DFT results

compound	space group	case	functional	remark	result	measured
Sr2LiAgTe2F2	P-4m2	-	GGA-PBEsol	-	atomic volume 21.7 Å^3/atom	-
FeIr2Rh (110) surface	Pmm2	t_film = 8.7 Å	HSE	not the ground state; doubtful: it includes the strain energy of another functional's geometry	E_surf 2.29 J m-2	-
MgTaRu2	Fm-3m	neutral Mg antisite on the Ta site, periodic cell with 32 atoms	GGA-PBEsol	-	density of states within about 0.4 eV of the Fermi energy 0.767 states/eV per atom	-
In5AlN4As2	P3m1	-	r²SCAN+D4	-	density of states within about 0.4 eV of the Fermi energy 0.137 states/eV per atom	-
delta1-molybdenum mononitride	-	-	r²SCAN+SOC	-	density of states within about 0.4 eV of the Fermi energy 0.550 states/eV per atom	-
lutetium oxyorthosilicate	P2_1/c	Si-site Mn, 1 out of 4	HSE	-	calculated widest DOS gap near the Fermi level EF 2.848 eV; calculated E_LUMO − E_HOMO 2.848 eV; net μ_spin per cell 3 Bohr magnetons; largest on-site spin moment 2.482 Bohr magnetons	undoped Lu2SiO5 (C2/c): optical gap 6.6 eV (8 K)
InAlBP3 (010) surface	Imm2	t_film = 5.5 Å	GGA-PBEsol	-	average nearest-neighbour interatomic distance 2.215 angstrom; height difference between the highest and lowest nuclei in the film 4.362 angstrom; minimum nearest-neighbour distance 1.942 angstrom	-
titanium(IV) sulfide	-	freestanding sheet	GGA-PBEsol	-	a 3.350 angstrom; vertical distance between the top and bottom atoms 2.849 angstrom	-
HfSnS3Se	P-1	N substituting for S (site 1 of 3), 1 in 12	r²SCAN+D3(BJ)	-	calculated widest DOS gap near the Fermi level EF 0.239 eV; calculated E_LUMO − E_HOMO 0.239 eV	-
MgIrP	P2_1/c	Ir-site Rh, 1 out of 8	r²SCAN+rVV10	-	density of states within about 0.4 eV of the Fermi energy 0.204 states/eV per atom	-
ZrTi3Ni8	Immm	-	PET-OMat-S (machine-learned potential)	-	arithmetic mean of the Voigt and Reuss shear moduli 42.27 GPa; polycrystalline Young's modulus (Hill) 116.7 GPa; highest Γ-point phonon frequency of the simulation cell 272.1 cm^-1; isotropic Poisson ratio (VRH) 0.380; speed of sound (longitudinal, polycrystalline) 5.390 km/s; polycrystalline shear wave velocity 2.370 km/s	-
InAl3As2Sb2 (11-20) surface	R3m	t_film = 8.5 Å	GGA-PBEsol	-	IP 5.00 eV	-
Hf2TaSe3Te3	P3m1	neutral interstitial Te, 36-site supercell, all Δμ = 0 relative to the elemental phases	rVV10	doubtful: a reported test of magnetic order or of stability may not show what is said of it	formation energy E_f 1.83 eV	-
Ni3Pt	P6_3/mmc	-	GGA-PBEsol	-	compression modulus 241 GPa	-
La5ZrZn6Sn6	P3	dopants on mutually distant sites	GGA-PBEsol	-	density of states within about 0.4 eV of the Fermi energy 0.353 states/eV per atom; defect pairing energy (negative when pairing is favourable) -0.578 eV	-
Pd8InAl2 (100) surface	C2/m	t_film = 12.9 Å	HSE	-	electron work function 4.37 eV	-